Calculated properties

According to r2SCAN-L, CaPdO3 [P63/mmc] has an average volume per atom of 12.7 Å3/atom.

At the PET-OMat-S (machine-learned potential) level, Sc2Cu2S5 [P42/m] shows an average volume per atom of 18.6 Å3/atom.

According to r2SCAN, MgMnSi [P4/nmm] (remark: doubtful) has an average volume per atom of 15.8 Å3/atom.

According to LDA, Nb4RhCu [Cmmm] has an average volume per atom of 15.8 Å3/atom.

At the PBEsol level, SrHfSn2O6 [F-43m] shows an average volume per atom of 13.6 Å3/atom.

At the optB88-vdW level, Zr3TiC2Pb2 [P3m1] shows an average volume per atom of 18.0 Å3/atom.

At the HSE06 level, Mg4ZnSSe4 [P1] (-3% uniaxial strain along [001]) shows an average volume per atom of 24.6 Å3/atom.

Experiment gives C5FeO5 (C2/c) at ambient pressure a volume of 16.01 Å³/atom (diffraction). At the PET-OMat-S+D3(BJ) (machine-learned potential) level, C5FeO5 [C2/c] (at 1.5 GPa) shows an average volume per atom of 14.0 Å3/atom.